Calculated properties

Calculations on HfZr4NbN6 (Cm, #8) (-3% biaxial strain parallel to (001)) with DFT-r2SCAN yield a longest Nb bond length in the first coordination shell of 2.352 Å and a strain along the (001) plane normal of 2.110 %.

With DFT (LDA), we obtain for CuAu-I ordered In0.5Ga0.5As (P-4m2, #115) (remark: without LO-TO splitting) a highest phonon wavenumber at q = 0 (without LO–TO splitting) of 250 cm-1.

With DFT-PBEsol, we obtain for Ti2CSi (R-3m) (-1.6% biaxial strain in the (0001) plane) a cell length a of 2.978 Å, a c-axis length of 19.53 Å, a density ρ of 4.512 g/cm³, a mean distance to the closest neighbouring atom of 2.238 Å, a shortest Si–neighbor distance in the first coordination shell of 2.694 Å and a longest Si bond length in the first coordination shell of 2.978 Å.

With PBE0@PBE, we obtain for BaAl2B2O7 (R32) a theoretical band gap Eg of 7.21 eV. Experimentally, BaAl2B2O7 (R32) has an optical gap of 6.19 eV.

With DFT-PBEsol, we obtain for LaLuO3 (P3m1, #156) (ε_biax = +1.5% in the (0001) plane, all other strains zero) a total (electronic + ionic) dielectric constant of 23.8. In experiments on unstrained LaLuO3 (perovskite, Pnma), the static permittivity is 22 (single crystal).

With DFT-PBE, we obtain for 3R-NbS2 a density of electronic states g(E) within roughly 0.2 eV on either side of the Fermi level of 0.850 states/eV per atom and an average Fermi velocity of 2.534 10⁵ m/s.

With DFT-PBEsol, we obtain for ordered AcZn0.5Hg0.5 (Fm-3m, #225) (remark: doubtful) an average Fermi velocity of 4.148 10⁵ m/s.

Calculations on Ta2PdS6 (C2/m, #12) (uniaxial strain ε = +3% along [010]) with PBE+D3(BJ) yield a longest Ta bond length in the first coordination shell of 2.587 Å and an average strain perpendicular to the loading direction of -0.588 %.

Calculations on trigonal Mg3As2 (+2% biaxial strain parallel to (10-10)) with PET-MAD-S 1.6+D3(BJ) (machine-learned potential) yield a strain energy Es of 4.878 meV per atom and a direction-averaged in-plane stress σip (positive for tension) of 1.825 GPa.

With HSE06@PBE, we obtain for GaN (P6_3/mmc, #194) a theoretical band gap Eg of 2.49 eV. Experiment gives GaN (wurtzite, P63mc) a band gap of 3.4 eV (at Γ).

Calculations on ordered PbZr0.5Ti0.5O3 (Amm2, #38) with RPBE (remark: doubtful) yield a mh* (harmonic average over directions) of 0.601 mₑ.

Calculations on Li2Cr2Al2O7 (P-31c) with PBE+U yield a maximum spin magnetic moment on a single atom of 2.810 μ_B.

With PET-MAD-S 1.6 (machine-learned potential), we obtain for SrAl2SnO6 (Imm2, #44) (under an applied pressure of 3 GPa) a cell volume per atom of 10.3 Å³ per atom.

Calculations on ordered Li0.8Na0.2F (I4/mmm, #139) with DFT-PBE yield an effective mass of electrons of 0.85 mₑ.

With r2SCAN+D3(BJ), we obtain for ordered Zr0.5Ti0.5I4 (C2, #5) (-0.5% biaxial strain parallel to (100)) a longest I bond length in the first coordination shell of 3.027 Å and a strain along the (100) plane normal of 0.179 %.

Calculations on Cd2SeTe (P3m1) with DFT (LDA) (remark: without LO-TO splitting) yield a highest phonon wavenumber at q = 0 (without LO–TO splitting) of 183 cm-1.

Calculations on Eu2Au5C4 (Fmmm, #69) with PBE+U yield a cell length a of 5.927 Å, a lattice parameter b of 10.67 Å and a c-axis length of 11.75 Å.

Calculations on LiI (P6_3mc, #186) (ε_biax = -2.25% in the (0001) plane, all other strains zero) with GW (G0W0@PBE) yield a theoretical band gap Eg of 6.47 eV. In experiments on LiI (P63mc), the optical gap is 6.12 eV (film, exciton spectrum).

Calculations on Pb2TiTaO6 (P4/mmm, #123) (lattice fixed to that of Ba2TiTaO6) with DFT-PBE yield a magnetization M of 0.08 μB/atom.

Calculations on W2MoSi6 (C222, #21) (+0.5% biaxial strain parallel to (001)) with DFT-PBE yield a strain energy Es of 0.809 meV per atom and a direction-averaged in-plane stress σip (positive for tension) of 1.963 GPa.

With DFT (LDA), we obtain for Ge5C7 (P3m1) (at 4 GPa) a density of electronic states g(E) within roughly 0.4 eV on either side of the Fermi level of 0.147 states/eV per atom.

With DFT-PBEsol, we obtain for H2CdSnO4 (Pm, #6) a density ρ of 6.151 g/cm³, a mean distance to the closest neighbouring atom of 1.425 Å, a cell length a of 4.625 Å, a lattice parameter b of 3.257 Å, a c-axis length of 5.329 Å and a β angle of the conventional unit cell of 92.40 °.

With WC, we obtain for ordered K0.5Na0.5CrSe2 (C2/m, #12) (spin-paired calculation) (remark: doubtful: it includes the strain energy of another functional's geometry) a ΔE vs. ferromagnetic start of 864.7 meV per Cr atom.

Calculations on hcp Ir (P63/mmc) with PBE+SOC (remark: doubtful) yield an average Fermi velocity of 4.714 10⁵ m/s.

With DFT (LDA), we obtain for AgInSe2 (R-3m, #166) (uniaxial strain ε = +1.6% along [1-100]) a density of electronic states g(E) within roughly 0.2 eV on either side of the Fermi level of 0.374 states/eV per atom and an average Fermi velocity of 4.897 10⁵ m/s.

With DFT-PBEsol, we obtain for CaTi2SnO6 (P4/mmm, #123) (lattice fixed to that of PbTi2SnO6) a mean distance to the closest neighbouring atom of 2.116 Å and an average distance from the Ca site to its 12 nearest neighbors of 2.750 Å.

Calculations on fluorite CdF2 (Fm-3m) (at 3 GPa) with GW (G0W0@PBE) yield a theoretical band gap Eg of 5.70 eV. Measurements on CdF2 (cubic fluorite, Fm-3m) at ambient pressure find a band gap of 8.0 eV.

With MACE-MPA-0 (machine-learned potential), we obtain for V3Al2N (P4_132, #213) (+2% biaxial strain parallel to (001)) a cell volume per atom of 12.5 Å³ per atom.

Calculations on Na3InF6 (Fm-3m) with DFT-r2SCAN yield a cell length a of 8.404 Å, a density ρ of 3.333 g/cm³ and a mean distance to the closest neighbouring atom of 2.249 Å.

With DFT-PBE, we obtain for ZrNbFe4 (F-43m, #216) a cell length a of 6.913 Å, a density ρ of 8.193 g/cm³ and a mean distance to the closest neighbouring atom of 2.580 Å.

Calculations on fct FePt with DFT-PBE yield a magnetization M of 1.64 μB/atom. Measurements on it find a net moment of 1.7 μB/atom.

With DFT-PBEsol, we obtain for YSc2Ga3N6 (P3m1, #156) a cell length a of 3.152 Å, a c-axis length of 15.09 Å, a density ρ of 6.041 g/cm³ and a mean distance to the closest neighbouring atom of 2.191 Å.